Simulation summary

| formula | space group | case | experimental value | functional | remark | result |
|---|---|---|---|---|---|---|
| Co2NiAl4 | R-3m | - | - | LDA | - | mean atomic volume 12.3 Å³ per atom |
| NaBiSTe | R3m | - | - | PBEsol | - | density 5.900 g/cm³; average distance from each atom to its closest neighbor 2.928 Å; cell length a 4.215 Å; unit-cell parameter c 21.49 Å; ⟨dNN⟩ (Na site, 6-fold coordination) 3.084 Å |
| Fe6Si | No. 166 | ferromagnetically ordered | - | optPBE-vdW | - | DOS near EF (about ±0.2 eV) 0.911 states/eV per atom; spin polarisation near the Fermi level 11.65 %; largest atomic spin magnetic moment 2.297 μ_B |
| TaNb2Co2Al7 | Cm | -1.5% uniaxial strain along [010] | - | r2SCAN | - | DOS near EF (about ±0.4 eV) 0.612 states/eV per atom; energy difference ΔE with respect to the unstrained lattice 3.412 meV per atom; uniaxial stress (tension positive) -4.802 GPa |
| SnPSe | Pnna | -1% biaxial strain in the (001) plane | - | r2SCAN+rVV10 | - | mh* (harmonic average over directions) 0.535 m_e; energy difference ΔE with respect to the unstrained lattice 1.438 meV per atom; average in-plane stress (σxx + σyy)/2 (tensile > 0) -0.813 GPa |
| XeBr2 | No. 139 | - | - | r2SCAN+D4 | doubtful | CBM effective mass 0.71 m_e |
| Pb4ZnSeTe4 | No. 8 | - | - | PBEsol | - | bulk elastic modulus 20 GPa |
| C10H8Br2Fe | P21 | at 4 GPa | C10H8Br2Fe (P21) at ambient pressure: volume = 11.53 Å³/atom (100 K, diffraction) | r2SCAN+D3(BJ) | - | mean atomic volume 9.5 Å³ per atom |
| MgAg2ZrSe4 | I-4 | - | - | HSE06 | - | CBM effective mass 0.78 m_e |
| Na4Co7O16 | P21 | - | - | r2SCAN | doubtful: two programs disagree under PBEsol | total magnetic moment per atom 0.41 μB per atom |
| GeH4 | No. 217 | - | - | HSE06+BSE | - | Eb^exc of the direct-exciton ground state 1.546 eV; optical gap (lowest bright exciton) 6.050 eV; n_BSE(589 nm) 1.718 |
| Co3P2O8 | No. 2 | - | - | r2SCAN | - | Debye temperature derived from elastic moduli 445.8 K |